Simulation summary

crystal; space group; theory; remark; result; experimental value
PtBa2; R-3m; phonons alone in r2SCAN, at 300 K; -; electronic mean free path ℓ at T = 300 K calculated with r²SCAN 18.3 nm; -
HfSe2S; P2_1/m; DFT (r2SCAN); -; formation energy from the elements -1.25 eV/atom; -
anatase titanium dioxide; -; r2SCANh; -; cell volume per atom 11.3 Å^3/atom; volume 11.35 Å³/atom (298 K, diffraction)
Ga4GeAs2Te; I-42m; perturbation theory (r2SCAN); -; ε∞ (AMSET input) 12.8; -
SnS2; P21/c; r2SCAN+rVV10; -; magnetization M 0.00 μB/atom; -
Ru2TaSc; Fm-3m; DFT (PBEsol); -; magnetization M 0.00 μB/atom; -
Pd2MnZn2O8; C2/m; a learned potential, harmonic, on a structure that the potential relaxed and DFT didn't; -; "MLIP-predicted lowest ω_opt(Γ) (< 0 if imaginary) 131 cm⁻¹; ω_max(Γ) (MLIP, no LO-TO splitting) 696 cm⁻¹; MLIP-predicted frequency of the softest cell-doubling mode (negative for an unstable mode) 29 cm⁻¹; wavenumber of the largest imaginary mode from a machine-learned force field (written as negative, 0 if absent) 0 cm⁻¹; maximum phonon frequency (machine-learning potential) 721 cm⁻¹; average vibrational frequency calculated with a machine-learned force field 397 cm⁻¹"; -
InBa2SbTe5; Pnma; r2SCAN+rVV10; -; "D_calc 5.86 g cm⁻³; formation energy with respect to competing phases -13 meV/atom; atomisation energy per atom 3.62 eV/atom"; InBa2SbTe5 (orthorhombic): density 6 g/cm³ (153 K, calculated from X-ray cell)
barium metasilicate(001) slab; P2_12_12_1; DFT (r2SCAN); -; surface energy 0.48 J/m²; -
SrRhCd; P21/c; DFT (r2SCAN); -; cell volume per atom 24.3 Å^3/atom; -
Hg3SeS2; Cc; hybrid DFT (HSE06); k-mesh untested; "κL along a at 300 K (HSE06, BTE) 0.71 W/(m·K); lattice thermal conductivity along the b axis at 300 K from the Boltzmann transport equation with HSE06 0.73 W/(m·K); component of the lattice thermal conductivity tensor along c at 300 K (DFT-HSE06, BTE) 0.71 W/(m·K); mean lattice contribution to the thermal conductivity at 300 K with all elements monoisotopic (Boltzmann equation, HSE06) 0.71 W/(m·K); lattice thermal conductivity (LTC) along the highest-LTC direction, HSE06-BTE, 300 K 0.73 W/(m·K)"; -
Dy2AlGe; Amm2; DFT (r2SCAN); 4f levels left out; calculated band gap Eg 0.00 eV; -
huntite-type PrGa3B4O12; -; hybrid DFT (HSE06); 4f levels left out; calculated direct gap Eg^dir 6.77 eV; -
GePo2O6; P2_1/c; DFT (r2SCAN); -; magnetization M 0.00 μB/atom; -
VWO5; P4/n; r2SCAN+U+rVV10; -; "relative weight of four-phonon processes in the scattering of heat-conducting phonons at 300 K (r2SCAN+U Boltzmann transport) 8.1 %; MFP above which phonons contribute half of κL at 300 K from the Boltzmann transport equation with r²SCAN+U 28.8 nm"; -
GaZnLuO4; R3m; strained cells' levels (r2SCAN, without spin-orbit coupling); -; valence-band deformation potential 1.5 eV; -
Ti5CN4; R-3m; DFT (r2SCAN); -; "line resistivity at 8 nm linewidth and 300 K (square cross-section, r2SCAN with any spin-orbit coupling correction) 28.2 micro-ohm cm; Drude momentum relaxation time of electrons at 300 K in r2SCAN, with any spin-orbit coupling correction included 6.1 fs; phonon contribution to the resistivity at 77 K from Ziman's formula with the r2SCAN functional and any spin-orbit coupling (SOC) correction 1.28 micro-ohm cm; bare plasma frequency from the r2SCAN functional, after any correction for spin-orbit effects 6.48 eV; temperature coefficient of resistivity (TCR) due to electron-phonon scattering at 300 K 0.450 % per K; resistivity anisotropy ρ_max/ρ_min (r2SCAN, with any spin-orbit correction) 1.06"; -
Fe2LaSr2O7; I4/mmm; DFT (r2SCAN); -; formation energy from the elements -2.63 eV/atom; -
NiAs-type titanium arsenide; -; DFT (r2SCAN); -; cell volume per atom 17.6 Å^3/atom; -
Li2CdGeS4; Pmn21; r2SCANh; -; calculated band gap Eg 3.49 eV; band gap 3.15 eV
Li2Ba6Ti16O39; C2/m; r2SCANh; -; formation energy from the elements -3.37 eV/atom; -
Zn2GeS4; I-4; DFT (r2SCAN); -; formation energy from the elements -0.71 eV/atom; -
Al2Zr5C3; R-3m; r2SCAN with the coupling to phonons; -; r2SCAN Sommerfeld coefficient 8.55 mJ/(mol K²); -
Ca2CuP2O8; P-1; hybrid DFT (HSE06); with a line 85% as strong at 1052 cm⁻¹; frequency ω of the mode with the highest IR intensity at the HSE06 level 1006 cm⁻¹; -